{"compound": "CrP4 (chromium tetraphosphide)", "space_group": "C2/c", "method": "HSE06", "calculated band gap [eV]": 0.99}
{"compound": "MgB4 (magnesium tetraboride)", "space_group": "Pnma", "method": "HSE06", "calculated band gap [eV]": 0.70}
{"compound": "AgAlTe2", "space_group": "I-42d", "system": "on the r2SCAN+rVV10 structure", "method": "HISS", "calculated band gap [eV]": 2.52, "experiment": "band gap 2.27 eV"}
{"compound": "Cr2N (dichromium nitride)", "space_group": "P-31m", "method": "optB86b-vdW", "calculated band gap [eV]": 0.00, "experiment": "band gap 0 eV (metallic, no gap)"}
{"compound": "Ga3Nd3Ge2O10S3", "space_group": "P-62c", "method": "HSE06", "remark": "4f levels left out", "calculated band gap [eV]": 4.61}
{"compound": "Al4BaSe7", "space_group": "Pc", "method": "LDA", "calculated band gap [eV]": 2.39}
{"compound": "GaBa2Se4", "space_group": "P2_1/c", "system": "using the r2SCAN-rVV10 relaxed structure", "method": "r2SCANh", "calculated band gap [eV]": 1.89, "experiment": "band gap 1.63 eV (UV/vis/NIR diffuse reflectance)"}
{"compound": "marcasite-type ruthenium diarsenide", "space_group": "Pnnm", "system": "r2SCAN-optimized structure", "method": "G0W0 from r2SCAN", "calculated band gap [eV]": 0.85, "experiment": "optical gap 0.8 eV (powder, 295 K, approximate, diffuse reflectance)"}
{"compound": "Bi2Sr2O5", "space_group": "Pnma", "method": "HSE06+D3", "calculated band gap [eV]": 3.20}
{"compound": "SrHfO3", "space_group": "Pnma", "method": "r2SCAN, corrected for spin-orbit coupling", "calculated band gap [eV]": 4.67, "experiment": "SrHfO3 (Pnma): band gap 6.1 eV (film, spectroscopic ellipsometry)"}
{"compound": "vacancy-ordered double perovskite cesium hexaiodotellurate", "system": "using the r2SCAN-rVV10 relaxed structure", "method": "HISS", "calculated band gap [eV]": 1.88, "experiment": "optical gap 1.52 eV (optical)"}
{"compound": "inyoite (CaB3O3(OH)5·4H2O)", "method": "r2SCAN0", "calculated band gap [eV]": 8.00}
{"compound": "zinc blende gallium(III) phosphide", "space_group": "F-43m", "method": "RPBE", "calculated band gap [eV]": 1.49, "experiment": "band gap 2.3 eV (zincblende, 300 K)"}
{"compound": "In3CuK2Se6", "space_group": "C2/c", "system": "using the r2SCAN-rVV10 relaxed structure", "method": "HSE06", "calculated band gap [eV]": 1.84}
{"compound": "K2NiF4-type ZrBa2S4", "system": "using the r2SCAN-rVV10 relaxed structure", "method": "HSE06", "calculated band gap [eV]": 1.36}
{"compound": "LaCuOTe (lanthanum copper oxytelluride)", "space_group": "P4/nmm", "system": "r2SCAN-optimized structure", "method": "HSE06 with spin-orbit coupling", "calculated band gap [eV]": 1.98, "experiment": "band gap 2.4 eV (indirect)"}